Calculated properties

At the r2SCANh level, RbLiHfO3 (Cmcm) shows a computed VBM–CBM gap of 5.85 eV. According to PBE, hP12-WB₂ has a net magnetization of 0.00 μ_B/atom. According to r2SCAN, V₂Ni₂BaO₈ (R3̄, rhombohedral) has a V/N of 12.6 Å³ per atom. As measured, it has a volume of 12.58 Å³/atom (diffraction). According to r2SCAN, Ti6Co8Ni8Si7 (Fm-3m) has a computed VBM–CBM gap of 0.00 eV. According to r2SCAN, Fe₂MnS₄ (Pmn2₁, orthorhombic) has an enthalpy of formation of -0.67 eV/atom. At the r2SCAN level, TiMn₃RbO₈ (Cm, monoclinic) shows a largest atomic magnetic moment of 3.17 μB, a saturation magnetization of 0.23 T and a ferromagnetic stabilization energy relative to the lowest competing magnetic order of -6 meV per magnetic atom. At the DD-r2SCANH with spin-orbit coupling level, ReAgBa₂O₆ (Fm3̄m, cubic) shows a computed VBM–CBM gap of 2.52 eV. At the r2SCAN+rVV10 level, Rb2MnSe2 (Ibam) shows a K_0 of 24 GPa. According to r2SCAN, GaOsRuFe (F4̄3m, cubic) has a V/N of 13.3 Å³ per atom. At the PBE level, wolframite TaInO₄ shows a V/N of 12.5 Å³ per atom. In experiments on TaInO4 (P2/c), the volume is 11.98 Å³/atom (diffraction). According to r2SCAN, Mn2Cr3S6 (C2/m) has an enthalpy of formation of -1.01 eV/atom. According to r2SCAN, TiThSiO₆ (Cm, monoclinic) has a theoretical density of 6.20 g/cc, a decomposition energy (negative if stable) of 126 meV atom⁻¹ and an atomization energy per atom of 6.97 eV/atom. At the r2SCAN level, PdMnGe (Pnma, orthorhombic) shows a V/N of 15.4 Å³ per atom. In experiments on PdMnGe (P-62m), the volume is 15.17 Å³/atom (diffraction). According to r2SCAN, ZnK₂P₂ (Cmc2₁, orthorhombic) has an enthalpy of formation of -0.52 eV/atom. According to r2SCAN+rVV10, NbMo2Te5I (R3m) has a V/N of 26.4 Å³ per atom. At the r2SCAN level, Y₂LiRbTe₄ (R3̄m, rhombohedral) shows a V/N of 33.2 Å³ per atom.